Compound  Symmetry  Case  Method  Remark  Result  lab value
Zr4CuGe  P4/mcc  spin-orbit: if heavy  isotropic Eliashberg theory in r²SCAN  -  superconducting temperature by isotropic Eliashberg theory 7.6 K  -
Ca3UO6  R-3  -  r²SCAN+rVV10  -  calculated band gap 2.5 eV  -
In₂AgSbTe₂  No. 119  temperature: 100  HSE06  -  lattice thermal conductivity in its best direction at 100 K by the Boltzmann equation in HSE06 14.03 W/(m K); mean lattice thermal conductivity with one isotope of each element at 100 K by the Boltzmann equation in HSE06 12.29 W/(m K); share of the heat-carrying phonons' scattering that is by four-phonon collisions at 100 K by the Boltzmann equation in HSE06 9.9 %; free path beyond which half of the heat is carried at 100 K by the Boltzmann equation in HSE06 377.9 nm; lattice thermal conductivity along a at 100 K by the Boltzmann equation in HSE06 14.03 W/(m K); lattice thermal conductivity along b at 100 K by the Boltzmann equation in HSE06 14.03 W/(m K)  -
SnBe₂SiP₄  No. 82  -  HSE06  -  calculated band gap 1.6 eV  -
Ti₂ErNaO₆  No. 31  gap: HSE06, wavelength: 589, thickness: 500  r²SCAN  4f levels left out  calculated Kane energy of the transition across the least direct gap 0.45 eV  -
Re12Fe17  I-43m  -  r²SCAN+DMFT at 600 K with a fixed double counting  -  resistivity's change with a tenth of the assumed scattering rate 4 %; paramagnet's power factor at 600 K by DMFT 0.0 μW/(cm K²); paramagnet's electronic thermal conductivity at 600 K by DMFT 11.7 W/(m K)  -
WNbTa₃  No. 107  -  r²SCAN  -  volume 18 Å³/atom  -
PbZr₂C  No. 194  -  r²SCAN  -  calculated band gap 0.0 eV  -
NbZrO₄  No. 12  -  r²SCAN+rVV10  -  shear modulus 96 GPa; Young's modulus 246 GPa  -
CdInSbTe  R3m  -  HSEsol  -  magnetic moment 0.0 μB/atom  -
triiron silicide  No. 223  -  r²SCAN  -  volume 12 Å³/atom  Fe3Si (Fm-3m): volume = 11.34 Å³/atom (diffraction)
Eu₂AsI  No. 166  -  HSE06  -  calculated band gap 0.9 eV  -
Zr₄HfC₄  No. 87  -  a learned potential, at 300 K with vibrations, on a structure that the potential relaxed and DFT didn't  -  volume at 300 K with vibrations by a learned potential 14.32 Å³ per atom  -
FeTiTe  F-43m  temperature: 300  HSE06  -  lattice thermal conductivity along c at 300 K by the Boltzmann equation in HSE06 27.51 W/(m K)  -
In₂CuPd₅  No. 55  (041)-oriented surface  r²SCAN  -  surface energy 1.3 J/m2  -
α-zinc metaphosphate  No. 15  -  r²SCAN  -  volume 11 Å³/atom  volume = 11.31 Å³/atom (diffraction)
pseudobrookite TiSc₂O₅  -  -  HSE06  -  lattice thermal conductivity along a at 300 K by the Boltzmann equation in HSE06 9.54 W/(m K); lattice thermal conductivity along b at 300 K by the Boltzmann equation in HSE06 8.49 W/(m K); lattice thermal conductivity along c at 300 K by the Boltzmann equation in HSE06 9.61 W/(m K); free path beyond which half of the heat is carried at 300 K by the Boltzmann equation in HSE06 37.2 nm; mean lattice thermal conductivity with one isotope of each element at 300 K by the Boltzmann equation in HSE06 9.23 W/(m K); share of the heat-carrying phonons' scattering that is by four-phonon collisions at 300 K by the Boltzmann equation in HSE06 7.0 %  -
ZrGeSb  No. 129  -  r²SCAN  -  bulk modulus 105 GPa  -
CaAg2O4  I41/a  -  r²SCAN+U  -  bulk modulus 111 GPa  -
rock-salt YAs  Fm-3m  -  r²SCAN  -  shear modulus 57 GPa; Young's modulus 140 GPa  -
Fe₂HoB₂  No. 139  -  r²SCAN  4f moments left out  magnetic moment 0.6 μB/atom  -
HfHg₃S₂Cl₆  No. 14  -  r²SCAN+rVV10  -  shear modulus 12 GPa; Young's modulus 31 GPa  -
thallium hexafluoroantimonate  No. 148  -  HSE06  -  calculated least direct gap 5.63 eV  -
ZnIn2SnO6  Ibca  -  r²SCAN  -  calculated band gap 1.5 eV  -
Ga₂MgSiN₄  No. 121  -  r²SCAN  -  calculated least direct gap 3.53 eV  -
1T-lithium titanium disulfide  No. 164  (101̄0)-oriented surface  r²SCAN+rVV10  -  work function 4.7 eV  -
OsZrSi  No. 62  -  r²SCAN  -  formation energy -0.9 eV/atom  -
BeSiSb₂  No. 122  -  HSE06  -  calculated band gap 0.9 eV  -
VMg₆O₈  No. 225  -  r²SCAN  -  formation energy -2.9 eV/atom  -
Ga₉Ag₂Mg₃  No. 71  (012)-oriented surface  r²SCAN  perhaps lowered by a distortion  surface energy 0.7 J/m2  -
TaCuO₃  No. 12  -  r²SCAN+U  -  shear modulus 31 GPa; Young's modulus 80 GPa  -
Fe₇Sc₃B₂  No. 166  -  phonons alone in PBEsol, with the spins held in order, at 300 K  -  phonon-limited mean free path of electrons at 300 K 4.5 nm; phonon-limited resistivity at 300 K 50.31 μΩ cm  -